compound, space group, case, theory, remark, result, expt.
CaMgMn, #62, -, PBE, -, net magnetic moment μ 1.3 Bohr magnetons per atom, -
HfSSe, P2/m, -0.5% uniaxial strain along [001], PBE+D3(BJ), -, lowest ω_opt(Γ) (< 0 if imaginary) 58.87 cm-1, -
alpha-quartz SiO₂, -, -, rev-vdW-DF2, -, elastic stiffness coefficient c33 120.2 GPa; elastic stiffness coefficient c44 58.01 GPa; Poisson's ratio (Hill) 0.150; longitudinal acoustic velocity (polycrystalline average) 6.107 km/s; polycrystalline transverse sound velocity 3.920 km/s; θD from elastic constants 556.6 K, "C33 105.75 GPa (quartz, trigonal, single crystal, 298 K), C44 57.9 GPa (α-quartz, 298 K, constant electric field), Poisson's ratio 0.077 (α, isotropic aggregate average), longitudinal speed of sound 5.8 km/s (quartz), transverse speed of sound 4.09 km/s (295 K, Voigt-Reuss-Hill average of measured elastic constants), Debye temperature 602 K (hexagonal, from elastic constants, from elastic data)"
L12 LuAl₃, -, -, PBE, -, crystal density 5.716 g cm⁻³; mean NN distance 2.973 angstrom; cell parameter a 4.205 angstrom; average nearest-neighbor distance at the 12-coordinate Al site 2.973 angstrom, a = 4.187 Å (powder)
rock-salt SnAs, #225, -, SevenNet-0 (machine-learned potential), -, ΔHf -0.1 eV per atom, -
B2NAs, P3m1, -, SevenNet-l3i5 (machine-learned potential), doubtful: it relaxed to a cell whose proportions differ from the given one's by over 8%, V/N 9 A^3/atom, -
SrN2, I4/mmm, -, PET-MAD-S 1.6 (machine-learned potential), -, lowest ω_opt(Γ) (< 0 if imaginary) 231.3 cm-1, -
InGa₂Al₃N₆, #156, -, PBEsol, -, hole effective mass (harmonic mean over directions) 0.667 m_e, -
rutile SnO₂, #136, +1% [100] uniaxial strain, HSE06@PBE, -, computed E_gap 2.7 eV, unstrained SnO2 (P42/mnm): band gap 3.5 eV (approximate)
SrGa₂In₂, #44, -, LDA, doubtful: it includes the strain energy of another functional's geometry, ΔHf -0.3 eV per atom, -
cubic SrSnO3, Pm-3m, -, LDA, -, Poisson's ratio (Hill) 0.247; longitudinal acoustic velocity (polycrystalline average) 6.861 km/s; polycrystalline transverse sound velocity 3.979 km/s; θD from elastic constants 556.1 K, -
CoNi₂SO₆, #146, -, AM05+U, -, effective mass of electrons 0.47 m_e, -
L21 Co₂FeAl, -, +1% [001] uniaxial strain, PBE, doubtful, N(E) within ~0.2 eV of EF 0.255 states/eV per atom; degree of spin polarisation around EF 71.02 %, -
Cs2SnICl5, I4mm, -1.5% biaxial strain in the (100) plane, HSE06@PBE, -, computed min. direct gap 2.589 eV, -
ζ′-Au₅Sn, -, (0001) plane strained biaxially by +0.75%, r²SCAN, "doubtful: the k-mesh, or the interpolation on it, may be too coarse", V/N 19 A^3/atom, unstrained Au5Sn (R32): volume 17.88 Å³/atom (diffraction)
Ba2CuCrF8, Fmmm, -1.5% biaxial strain in the (100) plane, PBE, -, computed E_gap 0.0 eV, -
MgZnSiO4, I212121, -, PBEsol, -, effective mass of electrons 0.37 m_e, -
Zn₄S₃Se, #156, "+1.5% biaxial strain in (112̄0), no Poisson relaxation", PBEsol, -, lowest ω_opt(Γ) (< 0 if imaginary) 45.84 cm-1; average high-frequency dielectric constant 6.386; n∞ (orientational average) 2.527, -
WMoS₄, #6, "+2.25% biaxial strain in (001), no Poisson relaxation", LDA, -, hole effective mass (harmonic mean over directions) 0.615 m_e, -
CaSrTi₂O₆, #25, +1.5% [100] uniaxial strain, r²SCAN, -, V/N 12 A^3/atom, -
SnSi₃, #115, -, GFN1-xTB (tight binding), -, incompressibility 80 GPa, -
NiO, -, isolated sheet, PBEsol, -, N(E) within ~0.4 eV of EF 0.894 states/eV per atom; degree of spin polarisation around EF -38.78 %; maximum zone-centre phonon frequency ω_max of the modelled cell 603.0 cm-1; maximum site-projected spin moment 0.813 Bohr magnetons, -
3C-SiC, F-43m, -, PBE0@PBE, -, computed E_gap 2.9 eV, "band gap 2.3 eV (β (cubic, 3C))"
CSi₃O₈, #156, -, PBEsol, doubtful, hole effective mass (harmonic mean over directions) 1.341 m_e, -
SrMnS₃, #186, -, HSE06, -, net magnetic moment μ 0.6 Bohr magnetons per atom, -
MoReS₂Se₂, #187, "+1.5% strain along [112̄0], no Poisson relaxation", rev-vdW-DF2, -, N(E) within ~0.2 eV of EF 0.424 states/eV per atom, -
TiSSe, -, isolated sheet, rSCAN, -, N(E) within ~0.2 eV of EF 0.206 states/eV per atom, -
Pt₃Zn, #221, constrained to the Pt₃Sn lattice, PBEsol, -, elastic stiffness coefficient c44 61.89 GPa; Poisson's ratio (Hill) 0.342; longitudinal acoustic velocity (polycrystalline average) 3.478 km/s; polycrystalline transverse sound velocity 1.703 km/s; θD from elastic constants 225.6 K, -
NiCoB₂, #11, -1.5% [100] uniaxial strain, vdW-DF, -, computed E_gap 0.0 eV, -
3R-MoSe₂, #160, (0001) plane strained biaxially by +1.5%, r2SCAN0, -, computed E_gap 1.9 eV, "MoSe2 (R3m): optical gap 1.54 eV (nanostructure, 1 layer, photoluminescence)"
Pb₄As₂O, #139, -, HSE06, -, computed E_gap 0.0 eV, -
WO₃, #113, -, PBEsol, doubtful: it includes the strain energy of another functional's geometry, ΔHf -2.2 eV per atom, "WO3 (P21/c): formation enthalpy -201.45 kcal/mol (298 K, yellow form)"